Calculated properties

DFT-PBE predicts that α-HNaO [Cmcm] (uniaxial strain ε = -1.5% along [100]) has a me* of 0.50 m0. PET-OMat-S (machine-learned potential) predicts that AlC4Cr6Si [P-6m2] has a bulk modulus K of 200 GPa. DFT-PBEsol gives Cd5S2Te8Zn5 [Cm] (remark: doubtful: the gap is so narrow that the bands may be inverted) a me* of 0.07 m0. DFT-PBE gives N6Sc5Y [P-3m1] a DOS within ~0.4 eV of EF of 0.038 states/eV per atom. vdW-DF-C09 predicts that HfO8Ti3 [Pmmm] (remark: doubtful) has a me* of 0.90 m0. WC gives IrNiRu2 [Pmm2] (uniaxial strain ε = +1% along [100]) a DOS within ~0.2 eV of EF of 1.166 states/eV per atom and a Fermi-surface average of vF of 3.149 10⁵ m/s. WC gives O6PbRu2Sr [I-42m] a DOS within ~0.2 eV of EF of 0.575 states/eV per atom, a spin polarization P close to the Fermi level of -24.81 % and a largest on-site spin moment of 0.971 μB. DFT-PBEsol gives CoPt [Pm-3m] (fixed CoFe cell) a ⟨dNN⟩ of 2.433 Å and an average of the 8 shortest interatomic distances from the Pt site of 2.433 Å. DFT-r2SCAN gives O4ScTa [I-4m2] (uniaxial strain ε = -3% along [100]) a mh* (harmonic average over directions) of 1.944 m0, a strain energy per atom of 12.47 meV atom⁻¹ and a uniaxial stress σ (positive in tension) of -9.806 GPa. PET-OMat-S (machine-learned potential) gives CuHfNaSe3 [Pnma] an atomic volume of 23 Å3/atom. As measured, CuHfNaSe3 (Pnma) has a volume of 22.00 Å³/atom (diffraction). DFT-PBE predicts that CO4Si [I-4] has a lattice parameter along the a axis of 4.435 Å, a lattice parameter c of 6.609 Å, a volumetric mass density of 2.659 g/cm^3 and a ⟨dNN⟩ of 1.436 Å. DFT-r2SCAN gives LaO4Ta [P-4m2] a formation energy from the elements of -3.2 eV/atom.